compound; symmetry; system; lab value; functional; remark; magnetic moment per atom [μB per atom]
CsVBr3; P63/mmc; -; -; GGA-PBE; not the ground state; 0.60
γ-HMnO2; -; -; -; GGA-PBEsol; not the ground state; 0.99
W3VS4Te4; P3m1, No. 156; -; -; GGA-PBE; -; 0.06
Co2Pt2SiGe; P-6m2; -; -; GGA-PBEsol; -; 0.25
MoCo2Al; P4/mmm, No. 123; -; -; GGA-PBEsol; doubtful; 0.09
FeCoPtNi; Pmmm; -; FeCoPtNi (alloy, Fm-3m): saturation moment per atom = 1.452 μB (50 K, isothermal magnetization); GGA-PBEsol; -; 1.38
KCo2Hg9; P6/mmm; -; -; DFT-LDA; -; 0.20
NiAlF5; C2/m, No. 12; (001) in-plane biaxial strain of +1.6%; -; GGA-PBEsol; -; 0.00
Mn3PtNi2Sb3; P3m1, No. 156; (0001) in-plane biaxial strain of -3%; -; GGA-PBE; -; 1.33
CoNi4Pd5; P-6m2, No. 187; -; -; GGA-PBEsol; doubtful; 0.62
GdPtHgZn; F-43m, No. 216; -; -; GGA-PBEsol; -; 1.78
KMnSb; P4/nmm; -; -; r²SCAN+rVV10; -; 0.00
Mn2Fe2PtNi5; P4mm, No. 99; uniaxially strained by +1% along [001], zero transverse strain; -; GGA-PBEsol; -; 1.60
LiSnV2F9; C2/c, No. 15; -; -; r²SCAN; -; 0.31
RuNbO4; I-4m2, No. 119; -; -; r²SCAN; -; 0.17
B2 iron monoaluminide; -; (001) in-plane biaxial strain of +1.6%; -; GGA-PBEsol; -; 0.36
ordered EuGa0.5Al1.5; R-3m, No. 166; -; -; r²SCAN; -; 2.35
Cr2PI; Pmn2_1, No. 31; under uniaxial strain of -1% in the [001] direction; -; GGA-PBE; -; 0.00
NiFe; R-3m, No. 166; -; Fe0.5Ni0.5 (alloy, Fm-3m): saturation moment per atom = 1.69 μB (experimental value quoted from Swartzendruber et al.); GGA-PBE; -; 1.60
FePt2Co; Pmmm, No. 47; -; -; GGA-PBEsol; -; 1.37
ordered FeGe1.5Si0.5; Fmm2, No. 42; under +1.5% shear between [001] and [010]; -; GGA-PBE; -; 0.00
IrMn; P4/mmm, No. 123; -; -; GGA-PBEsol; doubtful; 0.49
Mn2SbAs; P-6m2; -; -; GGA-PBEsol; -; 1.35
HfNb2TiO8; Cmm2; +3% biaxial strain in the (010) plane; -; GGA-PBEsol; -; 0.16
Ca2TiRuO6; I4/m, No. 87; lattice fixed to that of Sr2TiRuO6; -; HSE; -; 0.20
Gd3Ni6Pb2; Im-3m, No. 229; -; -; PBE+U; -; 2.01
ordered VS0.5Se1.5; P3m1, No. 156; (0001) in-plane biaxial strain of +1%; -; PBE+D3(BJ); -; 0.28
Ni2S3O9; P6_3/m, No. 176; -; -; r²SCAN; -; 0.00
Zn4FeGaO7; P6_3/mmc, No. 194; -; -; r²SCAN; -; 0.39
Sr2RuSnO6; P4/mmm; at 5 GPa; -; WC; -; 0.05
Ca2LaFeO6; R-3; -1.2% biaxial strain in the (0001) plane; -; PBE+U; -; 0.30
Ca5Cr2BiO10; I4/mmm; -; -; r²SCAN; -; 0.00